Computed values

Co3ZnSn2 (P-6m2) by r²SCAN -> formation energy 0.0 eV/atom
wurtzite BP (P63mc), interstitial H by the study of a defect (r2SCAN+rVV10, against HSE06's band edges) -> defect formation energy for a midgap Fermi level, minimized over the allowed atomic chemical potentials 3.36 eV
NaGeB3 (R-3m) by PBEsol -> electron–phonon contribution to dE_g/dT near 300 K (lattice held fixed) -0.405 meV/K, ε∞ (PBEsol) 7.50, ε_static at the PBEsol level 11.4, ⟨ħω⟩ of the polar modes (PBEsol) 29 meV
Ga3CuP2Se2 (No. 115) by HSE06 -> calculated band gap 1.6 eV
lanthanum tantalate (No. 13) by r2SCAN0 -> calculated band gap 6.7 eV
Ni4LuAs2 (No. 136) by r²SCAN -> shear modulus μ 68 GPa, Young's modulus of elasticity 179 GPa
Zn8Mg63GeN48 (No. 143) by HSE06 -> calculated fundamental gap including spin–orbit effects 0.92 eV
Ca2Pd3O5 (Cccm) by r²SCAN -> K0 163 GPa
HfMnO3 (No. 148), (0001) slab, slab: large by the study of adsorption in HSE06 (starting from r2SCAN's structures) -> CO adsorption energy (HSE06) -0.31 eV
Au2MgP2S6 (No. 12) by r2SCANh -> volume 24 Å3/atom
Ti16GdNaGe14O48 (No. 146) by r2SCAN+U+rVV10 -> calculated density 4.25 g cm⁻³, energy relative to the most stable decomposition products 127 meV per atom
BiSnCo2VTi (No. 115), (111) slab, NM calculation by r²SCAN -> surface energy 2.0 J/m2
Pt7Ni3Co5 (No. 65) by r²SCAN -> formation energy -0.1 eV/atom
Ga3O3N (No. 166) by r²SCAN -> volume 10 Å3/atom
sodium bismuth sulfide (No. 166) by HSE06 with spin-orbit coupling -> calculated band gap 1.5 eV [experimental value: NaBiS2 (alloy, Fm-3m): band gap 1.4 eV (nanostructure, optical absorption)]
Sc3SiB4 (Pmmm) by r²SCAN -> shear modulus μ 152 GPa, Young's modulus of elasticity 346 GPa
Nb2GeN (No. 63), (001) slab by r²SCAN -> surface energy 1.2 J/m2
CaYSbTe (P4/mmm), interstitial H by r²SCAN -> binding energy of an extra hydrogen atom to the host lattice -1.13 eV, relaxation volume of one H interstitial -0.3 Å3, change in total magnetic moment of the cell on adding one H atom 0.00 μ_B
SrPbS2 (P4/mmm), neutral Pb vacancy, Pb-rich by r2SCAN+rVV10 -> formation energy E_f 2.4 eV
lead sesquioxide (No. 14) by HSE06 -> calculated band gap 1.9 eV
MoMgN2 (No. 194) by r²SCAN -> volume 10 Å3/atom [experimental value: volume 9.68 Å³/atom (298 K, diffraction)]
NbNaK2F6 (No. 87) by r²SCAN -> calculated density 3.34 g cm⁻³, energy relative to the most stable decomposition products 40 meV per atom, cohesion energy 4.49 eV/atom
Sn7AuSr8O24 (No. 2) by r2SCANh -> formation energy -2.3 eV/atom
Ta2FeCoSiSb (Pmn21), (031) surface, no spin by r2SCAN+rVV10 (remark: may be polar) -> surface energy 2.7 J/m2
zinc ferrite (No. 148) by r2SCAN+U -> formation energy -1.7 eV/atom [experimental value: ZnFe2O4 (Fd-3m): formation enthalpy -1.7457 eV/atom (298 K)]
TaWMoAl (Pmmm), (121) surface by r²SCAN -> surface energy 2.9 J/m2
Rh2Rb3I9 (No. 176) by vdW-DF-cx -> calculated density 5.08 g cm⁻³, energy relative to the most stable decomposition products 18 meV per atom
MoKO2 (No. 166) by r2SCANh -> calculated band gap 2.8 eV
Cs3VMo2(SO4)6 (C2/m) by r2SCAN+U -> shear modulus μ 20 GPa, Young's modulus of elasticity 49 GPa
ZnH(OH) (P213), (100) surface by r²SCAN -> ionization potential (IP) 7.1 eV
Al3Co4Y4Lu (No. 63), (001) slab by r²SCAN -> surface energy 1.5 J/m2
NiMgO2 (No. 123), neutral vacancy on the Ni sublattice, under nickel-rich conditions by r2SCAN+U -> formation energy E_f 3.7 eV